With evGW0@r2SCAN, we obtain for ordered PbS₀.₄Se₀.₆ (space group I4/mmm) (under biaxial strain of +3% in the (001) plane, other dimensions fixed) a calculated Eg^dir of 0.827 eV.

Calculations on Al1 Ni2 Pd1 (space group P4/mmm) (uniaxial strain ∥ [001]: -0.5%) with PET-OMat-S (machine-learned potential) yield a volume per atom of 12.5 Å³ per atom.

Calculations on Al1 Ga1 N3 Sc1 (space group I4mm) (uniaxial strain ∥ [001]: -1.6%) with PET-OMat-S (machine-learned potential) yield a strain energy of 2.060 meV atom⁻¹ and an axial stress under uniaxial loading (tensile positive) of -4.251 GPa.

Calculations on ordered Sn₀.₂Ge₀.₈ (space group Imma) with vdW-DF-cx yield a calculated electronic band gap of 0.00 eV.

With r2SCAN meta-GGA, we obtain for indium antimonate (space group F4̄3m) (remark: without LO-TO splitting) a highest phonon wavenumber at q = 0 (without LO–TO splitting) of 958 cm⁻¹.

Calculations on ordered Sn₀.₁Ge₀.₃Si₀.₆ (space group Imm2) (-1.5% (100) biaxial strain) with r2SCAN meta-GGA yield an a-axis lattice constant of 3.996 Å, a b-axis lattice constant of 3.907 Å, a c-axis length of 27.71 Å, a mass density of 3.877 g/cc, an average nearest-neighbor distance of 2.389 Å and a minimum first-shell distance around Ge of 2.377 Å.

Calculations on orthorhombic cadmium diphosphide with r2SCAN meta-GGA yield a volume per atom of 23.4 Å³ per atom. Measurements on it find a volume of 23.07 Å³/atom (diffraction).

With HSE06 hybrid DFT, we obtain for Eu2 O2 Se1 (space group P3̄m1) (-3% strain along [112̄0], no Poisson relaxation) a magnetic moment per atom of 2.40 μB/atom.

Calculations on Bi1 Ge1 Te3 (space group R3̄) (in the SiBiTe₃ lattice) with r2SCAN+D3(BJ) (remark: without LO-TO splitting) yield a highest phonon wavenumber at q = 0 (without LO–TO splitting) of 289 cm⁻¹.

Calculations on Ge2 S2 Se1 Te1 (space group P3m1) with optB88-vdW yield a stiffness matrix element C33 of 39.56 GPa, a stiffness matrix element C44 of 7.61 GPa and a polycrystalline Poisson's ratio ν (Hill average) of 0.340.

Calculations on Ba1 Cu4 La1 (space group P6/mmm) (in the BaLaZn₄ lattice) with r2SCAN meta-GGA yield a lowest zone-centre optic mode frequency (negative when imaginary) of 34.66 cm⁻¹, an ab-plane electron-phonon resistivity at 300 K of 47.69 uOhm cm, a c-axis electron-phonon resistivity at 300 K of 325.8 uOhm cm, an EPC constant λ of 0.828 and an electron MFP at 300 K of 2.782 nm.

Calculations on Cd2 Hg1 S1 Te2 (space group Imm2) with Stillinger-Weber (force field) yield a bulk modulus of 48 GPa.

Calculations on Ag3 Mg3 Pd2 (space group P6̄2m) with AM05 yield a N(E) within ~0.2 eV of EF of 0.327 states/eV per atom.

With DFT (PBEsol), we obtain for Fe1 Mn2 Si1 (space group F4̄3m) (remark: not the ground state; doubtful) an E_f of -0.43 eV/atom.

Calculations on Ag7 Cu1 P4 (space group P4̄3m) with HSE06 hybrid DFT yield a N(E) within ~0.4 eV of EF of 0.369 states/eV per atom, a maximum phonon frequency at Γ (simulation cell) of 265.0 cm⁻¹ and a ΔH_mix relative to Cu₂P (Fm3̄m) and Ag₂P (Fm3̄m) of 19.92 meV atom⁻¹.

Calculations on InGaAlP3 (space group Cc) with MACE-MPA-0 (machine-learned potential) yield a volume per atom of 22.7 Å³ per atom.